First-principles data

Tl2MnGeCl6 [R-3], (10-10) surface, 8.3 Å film; GGA-PBEsol (remark: not the ground state); EA: 3.5 eV
diindium pentatelluride(II), 2D sheet, 2-layer slab; HSE06+D3(BJ); EA: 4.0 eV
InAl₄P₂As₃ [Imm2, No. 44], (100) surface, 4.0 Å thick film; GGA-PBEsol; EA: 3.7 eV
ZrTeS₄, 2D sheet; HLE17; EA: 6.2 eV
Al₅P₄As [Cm, No. 8], (010) surface, 7.8 Å thick film; HSE06; EA: 4.1 eV
HfZr₂S₃Se₃ [Cm, No. 8], 2D sheet, layer count 1; r2SCAN+D3(BJ) (remark: doubtful); EA: 5.0 eV
NaCuC₂ [P4/mmm, No. 123], (110) surface, 10.5 Å thick film; HLE17; EA: 3.8 eV
GaAlSe₃ [Cmc2₁, No. 36], 2D sheet, 2-layer slab; rVV10; EA: 4.5 eV
americium trichloride [P6₃/m, No. 176], (0001) surface, 8.2 Å thick film; r²SCAN; EA: 6.1 eV
K2UO4 [I4/mmm], (001) surface, 19.8 Å film; GGA-PBEsol; EA: 2.1 eV
ScAgSe₂ [P-3m1, No. 164], (10-10) surface, 13.4 Å thick film; GGA-PBEsol; EA: 4.7 eV
Co₂MoSi₃ [R3m, No. 160], (11-20) surface, 5.7 Å thick film; HSE06; EA: 4.5 eV
strontium metatantalate [C2/m, No. 12], (010) surface, 5.8 Å thick film; GGA-PBEsol; EA: 2.8 eV
stannous selenide [I4/m, No. 87], (110) surface, 12.1 Å thick film; mBEEF; EA: 3.9 eV [measured: SnSe (orthorhombic (GeS-type, Pnma)): electron affinity 4.03 eV ((100) face, photoemission plus optical absorption)]
ZrTiS₂Se₂ [P2/m, No. 10], 2D sheet, 2-layer slab; r2SCAN+D3(BJ); EA: 5.7 eV
Al2Te5 [C2/m], sheet, 1 layer; rVV10; EA: 3.8 eV
CsCNSe [Pnma], (010) surface, 9.5 Å film; HSE12; EA: 0.9 eV
CsZnAs [P-6m2, No. 187], (11-20) surface, 10.6 Å thick film; PBEsol+D3; EA: 2.3 eV
Ca₂MgSe₃ [Immm, No. 71], (100) surface, 6.1 Å thick film; r2SCAN+D3(BJ)-ATM; EA: 3.3 eV
K₂CaBr₄, (100)-oriented slab, approximately 12 Å thick, indexed in the ordered unit cell, with Cl on the outermost Br sites; HISS+SOC; EA: 1.2 eV
RbAgS₃, (001)-oriented slab, thickness t ≈ 10 Å (ordered-cell indices); PBEsol+D3(BJ); EA: 3.3 eV
tetragonal magnesium difluoride, (110) surface, 13.1 Å thick film; HISS; EA: 2.0 eV
orthorhombic KCNS, (010) surface, 9.9 Å thick film; LDA; EA: 2.1 eV
SrSbO₂Cl [P2₁/m, No. 11], (110) surface, 10.5 Å thick film; BEEF-vdW; EA: 3.1 eV
HfSn₂Se₆ [P-31m, No. 162], 2D sheet, layer count 1; HSE06+D3; EA: 5.5 eV
AcFBrI, 2D sheet; GGA-PBEsol (remark: doubtful); EA: 3.1 eV
potassium antimony hexafluoride [Fm-3m, No. 225], (001) surface, 13.6 Å thick film; LDA; EA: 4.7 eV
Mg₂Pb₂SnS₅ [R-3m, No. 166], (11-20) surface, 5.9 Å thick film; HSE06; EA: 3.6 eV
AgSeO₃ [P-1, No. 2], 2D sheet, layer count 1; HSE12s (remark: doubtful: this k-mesh is coarse for a metal); EA: 6.4 eV
NaAg₂TlSe₂ [P-3m1, No. 164], (11-20) surface, 6.7 Å thick film; MS1; EA: 3.9 eV
Bi₂S₂Te [R-3m, No. 166], 2D sheet, layer count 1; r2SCAN+D3(BJ); EA: 4.8 eV
InAlAsSb [Pmn2₁, No. 31], (110) surface, 3.7 Å thick film; r²SCAN; EA: 3.5 eV